Computed values

V₃MoN₂ (P3m1, No. 156) was studied in r2SCAN, where its density of electronic states g(E) within roughly 0.2 eV on either side of the Fermi level equals 0.606 states/eV per atom, its shear modulus (VRH average) equals 119.7 GPa, its modulus of elasticity (Hill average) equals 311.5 GPa, its single-crystal elastic constant C11 equals 446.1 GPa, its single-crystal elastic constant C12 equals 97.29 GPa and its single-crystal elastic constant C13 equals 212.9 GPa.
Within HSE06, K₂CdGeSe₃S (P2, No. 3) is found to have an E_form of -0.91 eV atom⁻¹.
W₄BC (P2/c, No. 13) was studied in r2SCAN-L (remark: doubtful: it includes the strain energy of another functional's geometry), where its E_form equals -0.06 eV atom⁻¹.
Within MS-B86bl, potassium astatide (F-43m, No. 216) is found to have an energy difference ΔE vs. the rock salt (B1) structure of 62.65 meV per atom.
SrTl₂As₂ (R-3m, No. 166) was studied in r2SCAN, where its average volume per atom equals 30.3 A^3/atom.
Within r2SCAN+D3(BJ), C₁₄H₄S₁₂ (P-1, No. 2) is found to have an average volume per atom of 15.2 A^3/atom. Experimentally, it has a volume of 15.67 Å³/atom (292 K, diffraction).
Within MEAM (force field), Fe₃Ni (P2/m, No. 10) (ε = +2% along [100], all other strain components zero) is found to have a strain energy per atom of 4.552 meV per atom and a σ (uniaxial, tension positive) of 6.061 GPa.
A 2D slab of Sn₃S₄Se₂ was studied in r2SCAN, where its directionally averaged hole effective mass (harmonic mean) equals 0.413 m_e.
Mg₇FeO₈ (P4/mmm, No. 123) was studied in PBEsol, where its density of electronic states g(E) within roughly 0.4 eV on either side of the Fermi level equals 0.184 states/eV per atom, its spin polarization near the Fermi level equals -87.13 % and its maximum site-projected spin moment equals 3.493 μB.
Within r2SCAN+D3(BJ), selenium dioxide (Pmc2₁, No. 26) (under 2 GPa pressure) is found to have an average volume per atom of 13.2 A^3/atom. Experiment gives SeO2 (P42/mbc) at ambient pressure a volume of 14.58 Å³/atom (139 K, diffraction).
Within r2SCANh, SrPtSb2O6 (R3) is found to have a calculated minimum direct band gap of 2.312 eV.
Within rev-vdW-DF2, InGaSe2Te (Cm) is found to have a density of electronic states g(E) within roughly 0.2 eV on either side of the Fermi level of 0.155 states/eV per atom.
AgCo4 (I4/m) was studied in PBEsol, where its maximum site-projected spin moment equals 1.643 μB.
Within BLYP, IrNiSi (P4/nmm) (at 6 GPa) is found to have a density of electronic states g(E) within roughly 0.2 eV on either side of the Fermi level of 0.737 states/eV per atom.
Ca2Cu2BiSb (P-4m2) was studied in optB86b-vdW, where its average volume per atom equals 23.5 A^3/atom.
Within PBEsol, OsNiF₆ (R-3, No. 148) is found to have an E_form of -1.61 eV atom⁻¹.
Zr₂SnSSe₅ (Cm, No. 8) (biaxial ε_∥ = +0.8%, (001) plane) was studied in r2SCANh, where its calculated bandgap energy equals 0.61 eV.
Within PET-OMat-S (machine-learned potential), Nb₃WAl₂C₂ (P3m1, No. 156) (remark: without LO-TO splitting) is found to have a highest phonon wavenumber at q = 0 (without LO–TO splitting) of 627 cm-1.
Within r2SCAN+D3(BJ), Te2Se (R3m) is found to have an average volume per atom of 30.8 A^3/atom.
Ga₂Al₅Sb₇ (R3m, No. 160) was studied in PBEsol, where its average electron effective mass equals 0.09 m_e.
C₆H₈Cl₂N₂Ni (P2/c, No. 13) (under 1.5 GPa pressure) was studied in r2SCAN+rVV10 (remark: without LO-TO splitting), where its highest phonon wavenumber at q = 0 (without LO–TO splitting) equals 3335 cm-1.
Sr2TeSe2 (I4/mmm) (at 3 GPa) was studied in PET-MAD-S 1.6+D3(BJ) (machine-learned potential), where its average volume per atom equals 28.0 A^3/atom.
Within SevenNet-0 (machine-learned potential), Ba₃Sr₃Pb₂SiGe₃ (C2, No. 5) (remark: without LO-TO splitting) is found to have a highest phonon wavenumber at q = 0 (without LO–TO splitting) of 211 cm-1.
ScInPbBr₆ (P312, No. 149) was studied in WC, where its Debye temperature from elastic constants equals 104.5 K.